[the RPA on formation and cohesion (on PBEsol's orbitals)] NbPd2Zn intermetallic (#123): formation energy in the random phase approximation = -0.50 eV atom⁻¹
[the RPA on formation and cohesion (on PBEsol's orbitals)] Heusler Ni2NbGa: formation energy in the random phase approximation = -0.35 eV atom⁻¹
[the RPA on formation and cohesion (on PBEsol's orbitals)] orthorhombic lithium magnesium nitride: formation energy in the random phase approximation = -0.75 eV atom⁻¹, cohesive energy in the random-phase approximation = 3.30 eV atom⁻¹
[the RPA on formation and cohesion (on PBEsol's orbitals)] lanthanum aluminum germanide (#109): formation energy in the random phase approximation = -0.79 eV atom⁻¹
[the RPA on formation and cohesion (on PBEsol's orbitals)] Sc2PtAl3 intermetallic (#166): formation energy in the random phase approximation = -0.82 eV atom⁻¹
[the RPA on formation and cohesion (on PBEsol's orbitals)] YPb3 intermetallic (#221): formation energy in the random phase approximation = -0.35 eV atom⁻¹, cohesive energy in the random-phase approximation = 3.46 eV atom⁻¹; vs experimental value: formation enthalpy -112.1 kJ/mol (direct isoperibol calorimetry)
[the RPA on formation and cohesion (on PBEsol's orbitals)] SrGa4 intermetallic (#139): formation energy in the random phase approximation = -0.44 eV atom⁻¹, cohesive energy in the random-phase approximation = 2.86 eV atom⁻¹
[the RPA on formation and cohesion (on PBEsol's orbitals)] lanthanum gallium silicide (LaGaSi) (#109): formation energy in the random phase approximation = -0.77 eV atom⁻¹
[the RPA on formation and cohesion (on PBEsol's orbitals)] α-aluminium oxide (#167): formation energy in the random phase approximation = -3.33 eV atom⁻¹, cohesive energy in the random-phase approximation = 6.05 eV atom⁻¹; vs experimental value: formation enthalpy -1675.7 kJ/mol (rhombohedral, 298 K), cohesive energy 731 kcal/mol (corundum)
[the RPA on formation and cohesion (on PBEsol's orbitals)] niobium silicide (Nb3Si2) (#127): formation energy in the random phase approximation = -0.67 eV atom⁻¹
[the RPA on formation and cohesion (on PBEsol's orbitals)] LaPtIn4 intermetallic (#63) (remark: from fcc In): formation energy in the random phase approximation = -0.63 eV atom⁻¹
[the RPA on formation and cohesion (on PBEsol's orbitals)] strontium cadmium arsenide (Sr2CdAs2) (#36) (remark: from grey As): formation energy in the random phase approximation = -1.07 eV atom⁻¹
[the RPA on formation and cohesion (on PBEsol's orbitals)] anti-NiAs-type rhodium monoboride: formation energy in the random phase approximation = -0.37 eV atom⁻¹, cohesive energy in the random-phase approximation = 5.82 eV atom⁻¹
[the RPA on formation and cohesion (on PBEsol's orbitals)] wurtzite beryllia: formation energy in the random phase approximation = -3.02 eV atom⁻¹, cohesive energy in the random-phase approximation = 5.82 eV atom⁻¹; vs experimental value: formation enthalpy -609.4 kJ/mol (298 K, Kubaschewski thermochemical tables), cohesive energy 6.089 eV per atom (atomization energy of the solid, per formula unit)
[the RPA on formation and cohesion (on PBEsol's orbitals)] ScNi intermetallic (#221): formation energy in the random phase approximation = -0.49 eV atom⁻¹; vs experimental value: formation enthalpy -89.3 kJ/mol (give or take 0.024, by direct synthesis calorimetry)
[the RPA on formation and cohesion (on PBEsol's orbitals)] Li1 N3 Si2 (#36): formation energy in the random phase approximation = -1.21 eV atom⁻¹, cohesive energy in the random-phase approximation = 5.32 eV atom⁻¹